First-principles data

DFT-PBEsol predicts that BaSnV₂O₈ (P-3m1) has a formation energy of -2.46 eV per atom.
HISS predicts that NiTa3Nb2Ru6 (P4mm) has a calculated band-gap energy of 0.00 eV.
DFT-PBEsol predicts that ScMnPd₂ (P4/mmm) has a bulk modulus B0 of 143 GPa.
DFT-r2SCAN predicts that CdScPS (R3m) has a hole conductivity effective mass (directional harmonic mean) of 1.790 m₀, a polycrystalline shear modulus in the Voigt-Reuss-Hill approximation of 14.16 GPa, a Young's modulus E in the Hill approximation of 39.53 GPa, an elastic stiffness coefficient c11 of 83.52 GPa and an elastic stiffness coefficient c12 of 51.41 GPa.
DFT-r2SCAN gives Cr4Al (I4/m) (remark: doubtful: the reference from which the result counts may be unsound) a formation energy of 0.13 eV per atom.
MACE-MPA-0 (machine-learned potential) gives InNi₅ (P-62m) a bulk modulus B0 of 153 GPa.
rev-vdW-DF2 gives HfTe2 (P63mc) a bulk modulus B0 of 26 GPa.
DFT (LDA) predicts that Mn₃NbFe₂ (P4/mmm) (remark: doubtful: it relaxed to a cell whose proportions differ from the given one's by over 8%) has a magnetization M of 1.04 μB/atom.
r2SCAN+D3(BJ) predicts that ordered Hf₀.₅Zr₀.₅S₁.₂₅Se₀.₇₅ (Pm) (+3% shear strain between [100] and [010]) has an effective mass of electrons of 0.48 m₀.
GLLB-SC gives CdSe (R-3m) a hole conductivity effective mass (directional harmonic mean) of 0.363 m₀. Measurements on CdSe (P63mc) find a hole mass of 0.6 m_e.
SevenNet-0 (machine-learned potential) predicts that SrNbO₃ (P6₃mc) (at 15 GPa) has an average volume per atom of 13.1 Å³/atom. As measured, SrNbO3 (Pnma) at ambient pressure has a volume of 13.07 Å³/atom (diffraction).
AM05 predicts that Zr₂CuAsP (P3m1) has an average DOS within approximately ±0.2 eV of the Fermi level of 0.473 states/eV per atom.
r2SCAN-L predicts that W₂FePt₉ (P4/mmm) has a magnetization M of 0.36 μB/atom.
PBE0-1/3 predicts that TiSn₃S₈ (P3m1) (+1% uniaxial strain along [1-100]) has a calculated minimum vertical band gap of 2.789 eV.
DFT-HSE06 gives ordered SnS₁.₅Se₀.₂₅Te₀.₂₅ (R3m) (+5.4% shear strain between [11-20] and [0001]) a calculated band-gap energy of 0.87 eV.
MACE-MPA-0 (machine-learned potential) predicts that MoPd₅ (Cmmm) has a polycrystalline shear modulus in the Voigt-Reuss-Hill approximation of 78.26 GPa, a Young's modulus E in the Hill approximation of 205.7 GPa, a Poisson's ratio (Voigt–Reuss–Hill average) of 0.314, a polycrystalline P-wave velocity of 5.044 km s⁻¹, an isotropic aggregate VS of 2.627 km s⁻¹ and a Debye temperature from elastic constants of 352.3 K.